DFT results

| Formula | Space group | Functional | Remark | Result | experiment |
|---|---|---|---|---|---|
| Bi6WO12 | R-3 | r²SCAN | - | mean atomic volume 16 Å3/atom | - |
| Ag2CdGeTe2S2 | C2 | r²SCAN | - | D_calc 5.51 g/cm^3; decomposition energy (negative if stable) 28 meV per atom; cohesive energy per atom 2.95 eV atom⁻¹ | - |
| KSmB12 | Fm-3m, no. 225 | GGA-PBEsol | 4f moments left out | total magnetic moment per atom 0.0 Bohr magnetons per atom | - |
| SrAl2SiO3N2 | P212121, no. 19 | r²SCAN | - | max. principal κ_L (300 K, BTE, r2SCAN) 3.16 W/mK; isotopically pure average lattice thermal conductivity at 300 K (r2SCAN, BTE) 2.84 W/mK; four-phonon scattering fraction for heat-carrying modes at 300 K from the Boltzmann transport equation with r2SCAN 11.5 %; MFP below which phonons contribute 50% of κ_lat at 300 K (r²SCAN, BTE) 7.9 nm; phononic thermal conductivity κ_ph parallel to the crystallographic a axis at 300 K from the BTE at the r2SCAN level 3.05 W/mK; b-axis lattice thermal conductivity at 300 K from the Boltzmann transport equation with r2SCAN 3.16 W/mK | - |
| La4Al3O10 | I4/mmm, no. 139 | r²SCAN | - | lowest principal plasma energy 0.38 eV; E_p,mid/E_p,max of the three principal plasma energies 1; α_sol (flat surface) 84 %; luminous transmittance in daylight (10 nm film) 88 %; plasmonic figure of merit −ε′/ε″ at 633 nm 0.00; optical reflectivity at a wavelength of 633 nm 11 % | - |
| Ca2CdAs2 | Cmc21 | r²SCAN | - | phononic thermal conductivity κ_ph parallel to the crystallographic a axis at 300 K from the BTE at the r2SCAN level 2.50 W/mK; b-axis lattice thermal conductivity at 300 K from the Boltzmann transport equation with r2SCAN 1.51 W/mK; lattice thermal conductivity along [001] at 300 K obtained by solving the BTE with r2SCAN force constants 1.71 W/mK; MFP below which phonons contribute 50% of κ_lat at 300 K (r²SCAN, BTE) 35.5 nm; isotopically pure average lattice thermal conductivity at 300 K (r2SCAN, BTE) 1.92 W/mK; four-phonon scattering fraction for heat-carrying modes at 300 K from the Boltzmann transport equation with r2SCAN 5.0 % | - |
| beta-lanthanum disulfide | - | r²SCAN | - | mean atomic volume 23 Å3/atom | volume 22.93 Å³/atom (diffraction) |
| (1 0 1)-oriented HfZrC surface | Imma, no. 74 | r²SCAN | - | E_surf 2.4 J/m² | - |
| D019 Fe3Sn | - | r²SCAN | - | ΔE_f 0.1 eV atom⁻¹ | - |
| CaCe(AsO4)2 | I-4m2, no. 119 | r2SCAN+rVV10 | - | bulk elastic modulus 126 GPa | - |
| LaCr2Si2C | P4/mmm, no. 123 | r²SCAN | - | D_calc 5.74 g/cm^3; decomposition energy (negative if stable) 26 meV per atom; cohesive energy per atom 5.06 eV atom⁻¹; DOS at the Fermi level 0.45 per eV per atom | - |
| Zr5Bi | Cmmm, no. 65 | r²SCAN | - | energy width of the hyperbolic regime 0.00 eV; chroma C* 3; CIE L* 78; CIE a* -2; CIELAB yellow-blue coordinate b* -2; lowest principal plasma energy 2.69 eV | - |